Formula; Symmetry; System; Theory; Remark; Result; experiment
GaAu2PtSc4; R-3m; -; vdW-DF-cx; doubtful: it includes the strain energy of another functional's geometry; enthalpy of formation -0.9 eV/atom; -
MgCu2SiS4; Pmn21; -; r2SCAN0; -; calculated band gap 4.1 eV; band gap 3.2 eV (powder, UV/Vis/NIR diffuse reflectance)
LaSeCl; Pnma; -; r2SCAN; -; atomic volume 25 Å^3/atom; -
In2Al5As6Bi; R3m; -; r2SCAN; -; enthalpy of formation -0.4 eV/atom; -
LiPbCoH6; P3m1; -; optB86b-vdW; doubtful; harmonic average of the effective mass of holes over crystal directions 2.274 m₀; -
La2BiSbO4Te2; Amm2; -; HSE12; -; calculated Eg^dir 2.003 eV; -
Ni3Pt2Co3Fe8; Amm2; +1.6% biaxial strain in the (100) plane; EAM (force field); -; "ΔE vs. the undeformed cell 4.640 meV per atom; mean in-plane stress (negative in compression) 3.955 GPa"; -
Pd2Ti5; I4/mmm; -; EAM (force field); doubtful: it relaxed to a cell whose proportions differ from the given one's by over 8%; bulk modulus B0 125 GPa; -